First-principles data

C15 YCo2 | r2SCAN, at 300 K with vibrations | r2SCAN volume at 300 K including vibrational effects 15.67 Å³/atom; vs experimental value: volume = 15.65 Å³/atom (diffraction)
In2AlSb3 (I-4m2) | HSEsol | enthalpy of formation -0.2 eV per atom
Cd4SiAs4 (P21), no spin | r2SCAN+rVV10 | ρ 5.87 g/cc | atomisation energy per atom 2.61 eV per atom
Mn4SbTe4 (I-4), wavelength: 633, thickness: 10 | DFT (r2SCAN) | spectrally averaged (400–700 nm) volume-normalised absorption of a small nanosphere in water 11.9 μm² per μm³ | spectrally averaged (700–1350 nm) volume-normalised absorption of a small nanosphere in water 21.9 μm² per μm³ | ⟨ε_2^inter⟩ (λ = 800–2500 nm) 20.0
Pd4BH2 (Cmmm) | PBEsol with the coupling to phonons | electronic heat capacity coefficient γ_el 5.31 mJ/(mol K²)
Se2S (P21/c), temperature: 900, bands: hse06, carriers: electrons, doping: 19 | strained cells' levels (r2SCAN, without spin-orbit coupling) | CBM deformation potential E_def 2.1 eV
K2Pd (I4/mmm) | DFT (r2SCAN) | bulk elastic modulus 14 GPa
SrY5P2S4 (P-3m1) | DFT (r2SCAN) | G 55 GPa | Young's modulus E 135 GPa
Cr4Ga (R-3m) | DFT (r2SCAN) | enthalpy of formation -0.1 eV per atom
Ba2AlNbO6 (Fm-3m) | r2SCAN with the gap of HSE06, with independent particles | film extinction coefficient at 193 nm 1.11 | refractive index n of the film at 193 nm 1.63
CsLiCu2Se3 (P42/mmc) | DFT (r2SCAN) | enthalpy of formation -0.7 eV per atom
Li2In4AlAs3Se4 (I-4m2) | GLLB-SC | calculated energy gap at the GLLB-SC level 1.14 eV